Simulation summary

At the PBE+D3(BJ) level, a sheet of W3S4Se2 [Cm] (1 layer) (remark: doubtful) shows an electron affinity of 3.35 eV.
At the PBEsol+D3(BJ) level, the (1 1 0) face of Al (12.8 Å film) (remark: doubtful: it includes the strain energy of another functional's geometry) shows a surface energy of 1.60 J/m2. Experimentally, Al (fcc, Fm-3m) has a mean surface energy of 1.1 J/m².
According to PBEsol, the (0 0 1) face of CoNiGeSi [P2_1/m] (17.5 Å film) has an electronic DOS in a window of about ±0.2 eV centered on the Fermi energy of 0.454 states/eV per atom.
At the PBE level, In2AlP2As [Imm2] shows a volume of 25.3 Å^3/atom.
At the r2SCAN level, InGa3Al2P6 [C2] shows an orientationally averaged effective hole mass (harmonic average) of 0.272 m_0.
According to BLYP, a neutral carbon vacancy defect (next to 5 Al) in Al4Zr2C5 [R-3m] (33-atom cell, from the pure elements) (remark: doubtful: it includes the strain energy of another functional's geometry) has a formation enthalpy of 0.81 eV.
At the CHGNet 0.3.0 (machine-learned potential) level, InAlNSb [P3m1] shows a volume of 21.8 Å^3/atom.
At the PBE+D3(BJ) level, NbO2 [P63/mmc] shows a volume of 12.3 Å^3/atom. In experiments on NbO2 (I41/a), the volume is 11.71 Å³/atom (diffraction).